With PET-MAD-S 1.6 (machine-learned potential), we obtain for a neutral Nb vacancy in A15 Nb3Ga (Pm-3n) (32-atom cell, Nb-rich) a defect formation energy of 2.3 eV.

With SevenNet-l3i5 (machine-learned potential), we obtain for Al2CoNi2Ti (Amm2, No. 38) (remark: doubtful: it relaxed to a cell whose proportions differ from the given one's by over 8%) a volume of 12 Å³/atom.

Calculations on the neutral Vac_Si defect in sillimanite (Al2O5Si) (vs. pure elements, 32 atoms/cell) with DFT (PBE) yield a defect formation energy of 14.6 eV.

With PET-MAD-S 1.6 (machine-learned potential), we obtain for BiLiNaO6V (R3, No. 146) a volume of 12 Å³/atom.

With SCAN, we obtain for the (001) cubic Si2Sr surface (4.9 Å slab) a work function of 3.3 eV.

Calculations on cubic F3MgRb with PBE+D3 yield a longitudinal speed of sound in a polycrystal of 5.603 km/s, a transverse speed of sound in a polycrystal of 3.326 km/s and an elastic Debye temperature of 453.9 K.

Experiment gives O2Si (amorphous) an electron affinity of 0.9 eV (298 K). Calculations on the (001) face of stishovite (O2Si) (5.4 Å slab) with DFT (PBEsol) yield an electron affinity of 3.7 eV.

Experimentally, Al0.75Ga0.25N (alloy, wurtzite, P63mc) has a band gap of 5.25 eV (film, 300 K, deep-UV photoluminescence). With PBE0@PBE, we obtain for the neutral O_i defect in Al3GaN4 (Pm-3m, No. 221) (32 atoms per supercell) a theoretical widest gap near the Fermi level of 3.946 eV and a theoretical gap between filled and empty levels of 3.946 eV.

With DFT (PBE), we obtain for Al3LuO6 (Cm, No. 8) a mean distance from Al to its 4 nearest neighbours of 1.850 Å.

With rVV10, we obtain for MoTe4W (Cm, No. 8) a mean spacing of the layers of 7.125 Å.

With rev-vdW-DF2, we obtain for the neutral Sb_Te defect (3-fold site) in S2Sb2SnTe2 (R3m, No. 160) (28 atoms per supercell) a theoretical gap between filled and empty levels of 0.000 eV.

With PBE+D4, we obtain for a neutral Mg vacancy (site 3 of 4) in MgS (P63mc) (64-atom cell) a net spin moment of the cell of 2 μB and a largest spin moment on one atom of 0.357 μB.